* Er2NiAs2 (P63/mmc): PBE E_f -1.23 eV atom⁻¹
* In3Na5O4 (Pmm2, no. 25): r2SCAN mean atomic volume 17.8 Å3/atom
* Ta2NbVO10 (Pm, no. 6), (001) plane strained biaxially by -2.4%: r2SCAN longest center-to-vertex distance in the V coordination polyhedron 2.071 angstrom, strain perpendicular to the (001) plane 2.096 %
* TiMoCN (P3m1, no. 156), -3.6% (10-10) biaxial strain, out-of-plane dimension fixed: PET-OMAD-S (machine-learned potential) total energy per atom referenced to zero strain 64.87 meV/atom, mean in-plane normal stress in the tension-positive convention -31.47 GPa
* WMoS2Se2 (P-6m2): rev-vdW-DF2 compression modulus 54 GPa
* PbHgSSe (R3m, no. 160): HSE06@PBE calculated E_g (direct) 1.240 eV
* MgCdGa2Al2O8 (Imm2, no. 44): HSE06@PBE calculated E_gap 4.48 eV
* WSSe (P-6m2, no. 187), (0001) plane strained biaxially by -1.6%: LDA calculated E_gap 0.51 eV [experiment: WSSe (P3m1): optical gap 1.84 eV (film, 1 layer, photoluminescence band centre)]